Task: estimate the PBEsol result for a neutral vacancy on the vanadium sublattice in intermetallic Zr$_2$V$_3$Pt (P6$_3$/mmc, #194) (36-atom supercell).
Answer: density of states within about 0.4 eV of the Fermi energy 1.069 states/eV per atom

Task: estimate the r²SCAN+rVV10+SOC result for MgLaCuZn (F-43m).
Answer: density of states within about 0.4 eV of the Fermi energy 0.517 states/eV per atom

Q: What does MS-B86bl give for a neutral vacancy on the palladium sublattice in palladium copper selenide (PdCu$_2$Se$_4$) (Imma, #74) (28-atom supercell)?
A: The density of states within about 0.4 eV of the Fermi energy is 0.511 states/eV per atom.

Task: estimate the WC result for HfNb2VN4 (P3m1).
Answer: density of states within about 0.4 eV of the Fermi energy 0.322 states/eV per atom

Task: estimate the HSE06 result for intermetallic BaMgAu$_2$Ga (I$\bar{4}$m2, #119).
Answer: density of states within about 0.4 eV of the Fermi energy 0.443 states/eV per atom

Q: What does SG4 give for ordered Hf$_{0.5}$Ti$_{0.5}$Al$_{1.9375}$Ga$_{0.0625}$ (R3m, #160)?
A: The density of states within about 0.4 eV of the Fermi energy is 0.435 states/eV per atom.

Q: What does rev-vdW-DF2 give for ordered TiPtS$_{0.5}$Se$_{3.5}$ (P3m1, #156)?
A: The density of states within about 0.4 eV of the Fermi energy is 0.348 states/eV per atom.

Task: estimate the PBEsol result for a neutral vacancy on the rhodium sublattice in intermetallic MgZr$_2$Rh (P4mm, #99) (32-atom supercell).
Answer: density of states within about 0.4 eV of the Fermi energy 0.629 states/eV per atom

Q: What does MS-B86bl give for L21 Co$_2$FeAl?
A: The density of states within about 0.4 eV of the Fermi energy is 0.269 states/eV per atom, the spin polarization P close to the Fermi level is 53.69 % and the highest spin moment of any atom is 2.799 μB.
Measurements on CoFe0.5Al0.5 (Pm-3m) find an ordered moment of 2.68 μB (film, 10 nm, for Fe, 300 K, XMCD sum rules).

Task: estimate the r²SCAN+D3(BJ) result for Nb3 Se1 Te1 (Fmm2, #42) (remark: doubtful: the average over energy may be far from the value at the Fermi level itself, and can even change the other way).
Answer: density of states within about 0.4 eV of the Fermi energy 0.517 states/eV per atom

Q: What does r2SCAN give for a neutral Be vacancy (10-fold site) in Be17Zr2 (R-3m) (38-atom cell)?
A: The density of states within about 0.4 eV of the Fermi energy is 0.175 states/eV per atom.

Task: estimate the HSE06 result for a neutral vacancy on the oxygen sublattice (site 2 of 4) in barium scandium oxide (Ba$_4$Sc$_3$O$_{10}$) (I4/mmm, #139) (34-atom supercell).
Answer: density of states within about 0.4 eV of the Fermi energy 0.701 states/eV per atom

Q: What does PBEsol give for intermetallic MgTiAuAg (F$\bar{4}$3m, #216)?
A: The density of states within about 0.4 eV of the Fermi energy is 0.611 states/eV per atom.

Q: What does HISS give for Cd substituting for In in Y6RuIn2 (P31m) (1 in 6) (remark: doubtful: this method may have relaxed the cell to another structure than the given one)?
A: The density of states within about 0.4 eV of the Fermi energy is 0.781 states/eV per atom.

Q: What does PBEsol give for a scandium-on-titanium substitution in zirconium titanium tungsten silicide (Zr$_3$TiWSi$_3$) (P$\bar{6}$c2, #188) (sublattice concentration 1/4)?
A: The density of states within about 0.4 eV of the Fermi energy is 0.605 states/eV per atom.

Task: estimate the r2SCAN result for a bismuth-on-titanium substitution in intermetallic Ti$_3$Sn (Pm$\bar{3}$m, #221) (sublattice concentration 1/24).
Answer: density of states within about 0.4 eV of the Fermi energy 1.248 states/eV per atom